Calculations on wolframite-type InVO4 [#13] with r2SCAN yield an E_f of -2.26 eV per atom. With MACE-MPA-0 (machine-learned potential), we obtain for CaZr2SeO8 [#65] (on the lattice of CaZr2TeO8) a frequency of the lowest Γ-point optical mode (negative values denote imaginary frequencies) of 79.84 1/cm. Calculations on intermetallic MgNb2Rh3 [#123] with PBEsol (remark: without LO-TO splitting) yield a highest phonon wavenumber at q = 0 (without LO–TO splitting) of 297 1/cm. Calculations on Na6OTe2 [#164] with PBEsol yield a Voigt–Reuss–Hill shear modulus of 16.23 GPa, a VRH Young's modulus of 40.38 GPa, a c11 of 48.86 GPa, a c12 of 15.49 GPa and a c13 of 16.69 GPa. Calculations on intermetallic Ta2ZnAl [#38] (+1% biaxial strain in the (001) plane) with BEEF-vdW yield a N(E) within ~0.2 eV of EF of 0.493 states/eV per atom, a mean magnitude of the group velocity on the Fermi surface of 3.723 10⁵ m/s, an energy relative to the unstrained structure of 3.147 meV atom⁻¹ and a ⟨σ∥⟩ (tension positive) of 3.117 GPa. Calculations on EuSi2 [P6/mmm] with HSE06 (remark: not the ground state; doubtful: it relaxed to a cell whose proportions differ from the given one's by over 8%) yield a computed band gap of 0.00 eV. With MACE-MPA-0 (machine-learned potential), we obtain for ordered Hg0.5Cd0.5S0.5Te0.5 [#160] a compression modulus of 39 GPa. Calculations on rubidium gold iodide (Rb4AuI3) [#65] with PBEsol yield an E_f of -1.24 eV per atom. With HSE06, we obtain for indium aluminum phosphide (InAl2P3) [#119] (on the lattice of InAl2As3) a computed minimum direct band gap of 2.221 eV. With PET-OMAD-S (machine-learned potential), we obtain for cesium barium calcium selenide (Cs2BaCa2Se4) [#12] a ΘD (elastic) of 141.3 K. With rigid-ion Morse (force field), we obtain for CaAl2Si2O8 [#147] (remark: without LO-TO splitting) a highest phonon wavenumber at q = 0 (without LO–TO splitting) of 985 1/cm. Calculations on Ca3Tl3SeS2Cl3 [Cm] (+2% uniaxial strain along [100], other dimensions held) with DD-r2SCANH yield a computed band gap of 3.99 eV. Calculations on ordered GaP0.25As0.75 [#6] with PET-OMAD-S (machine-learned potential) yield an E_f of -0.33 eV per atom. With BEEF-vdW, we obtain for zirconium tantalum aluminum carbide (ZrTaAlC) [#186] a N(E) within ~0.2 eV of EF of 0.330 states/eV per atom. Calculations on lanthanum yttrium oxide (La3YO) [#221] (on the lattice of La3InO) with WC (remark: doubtful) yield a N(E) within ~0.2 eV of EF of 0.820 states/eV per atom. With r2SCAN, we obtain for ordered Zn0.5Cd0.5S0.25Te0.75 [#5] an average electron effective mass of 0.11 m0. Calculations on 2H-MoTe2 (+1.5% uniaxial strain along [1-100]) with rev-vdW-DF2 yield a volume per atom of 25.9 Å3/atom. In experiments on unstrained MoTe2 (P63/mmc), the volume is 24.96 Å³/atom (diffraction). With r2SCAN, we obtain for Ti2CuIn [P4/mmm] (remark: doubtful) a highest spin magnetic moment among all atomic sites of 0.829 μ_B. Calculations on SrPb5S6 [C2/m] with PBEsol yield a frequency of the lowest Γ-point optical mode (negative values denote imaginary frequencies) of 49.78 1/cm. With B1WC, we obtain for ordered Mg0.2Cd0.8S [#160] a computed minimum direct band gap of 2.272 eV. With r2SCAN+SOC, we obtain for BaCu4P2 [Cmmm] a volume per atom of 17.3 Å3/atom. With PBEsol, we obtain for cadmium carbide (Cd2C3) [#12] an E_f of 0.90 eV per atom. Calculations on lithium platinum oxide (Li2PtO3) [#12] (+1.5% uniaxial strain along [100]) with B3LYP yield a computed band gap of 4.05 eV. Experimentally, unstrained Li2PtO3 (C2/m) has a band gap of 2.3 eV (UV-visible reflectance). Calculations on Cr2Ni3AuPd2 [Fmmm] with PBEsol yield a N(E) within ~0.4 eV of EF of 1.155 states/eV per atom, an electron spin polarization in an energy window around EF of 70.12 %, a Voigt–Reuss–Hill shear modulus of 94.36 GPa, a VRH Young's modulus of 243.9 GPa, a highest Γ-point phonon frequency of the simulation cell of 286.9 1/cm and a highest spin magnetic moment among all atomic sites of 2.716 μ_B. With BEEF-vdW, we obtain for ScAuO2 [R-3m] a harmonic mean of the directional hole effective masses of 0.477 m0, a Voigt–Reuss–Hill shear modulus of 42.68 GPa, a VRH Young's modulus of 115.3 GPa, a c11 of 191.5 GPa and a c12 of 63.89 GPa. With PET-OMat-S (machine-learned potential), we obtain for intermetallic TiAuGa [#216] a compression modulus of 116 GPa. With PBEsol, we obtain for tin silicide (SnSi5) [#36] (remark: without LO-TO splitting) a highest phonon wavenumber at q = 0 (without LO–TO splitting) of 503 1/cm. Calculations on Mn6Ga2SnSi3 [Cmmm] with PBEsol yield a compression modulus of 162 GPa. Calculations on zinc thallium tin arsenide (ZnTl2SnAs4) [#121] with PBEsol yield a Voigt–Reuss–Hill shear modulus of 24.97 GPa, a VRH Young's modulus of 64.72 GPa, a c11 of 73.67 GPa, a c12 of 42.65 GPa, a c13 of 42.02 GPa and a c33 of 75.20 GPa. Calculations on Cr3VCN [Imm2] with LDA yield a N(E) within ~0.2 eV of EF of 0.822 states/eV per atom. With PBEsol, we obtain for Ge7S3Se4 [R3m] a frequency of the lowest Γ-point optical mode (negative values denote imaginary frequencies) of 36.72 1/cm, an average lattice thermal conductivity at 300 K of 1.652 W/m-K, a κph(300 K) perpendicular to the c axis of 1.783 W/m-K, a κL along the c axis at 300 K of 1.390 W/m-K and an average κL at 300 K (isotopically pure) of 1.662 W/m-K. Calculations on titanium niobium carbide (TiNb3C3) [#160] with MS0 yield a N(E) within ~0.2 eV of EF of 0.543 states/eV per atom.